DFT results

r2SCAN+rVV10 run on W8NiIr11Co12 [Cmm2] finished: mean density of states in a window of roughly ±0.4 eV centred on EF = 0.543 states/eV per atom, spin polarization around the Fermi energy = 8.44 %, largest atomic spin magnetic moment = 1.481 μ_B
DFT-r2SCAN run on Sc9NbGe6 [P1], pair in the middle configuration finished: pair interaction energy (negative = attractive) = -0.005 eV
DFT-PBEsol run on InAlO3, (100) surface slab, approximately 10 Å thick, indexed in the ordered unit cell, with Se on the outermost O sites finished: conduction band minimum below the vacuum level = 4.70 eV
DFT-PBEsol run on RbAgPtF6 [P312], neutral Ag interstitial (Ag(i)), pure-element reservoirs, 27-atom supercell finished: defect formation enthalpy ΔHf = 1.98 eV
optB88-vdW run on Ti4N5 [I4/m], (100) surface, 6.6 Å film finished: mean density of states in a window of roughly ±0.2 eV centred on EF = 0.236 states/eV per atom
mTASK run on Ba2LaRuO6 [R-3] (remark: not the ground state) finished: largest atomic spin magnetic moment = 2.253 μ_B; vs experimental value: Ba2LaRuO6 (P-1): ordered moment = 1.96 μB (powder, for Ru, neutron diffraction)
r2SCAN+SOC run on anatase TiO2 [I41/amd], Gd substitutional on Ti (Gd(Ti)), site fraction 1/10 finished: total magnetization of the cell = 5.976 μ_B, largest atomic spin magnetic moment = 6.684 μ_B, magnitude of the largest atomic orbital magnetic moment = 0.023 μ_B
DFT-r2SCAN run on TiMnGaC [P-6m2], Si substitutional on C (Si(C)), site fraction 1/8 (remark: doubtful) finished: spin polarization around the Fermi energy = 5.64 %, total magnetization of the cell = 18.03 μ_B